Calculated properties

| Compound | Method | Cell volume per atom [Å3/atom] | observed |
|---|---|---|---|
| t-hafnia | GGA-PBEsol | 11 | HfO2 (P21/c): volume = 11.53 Å³/atom (diffraction) |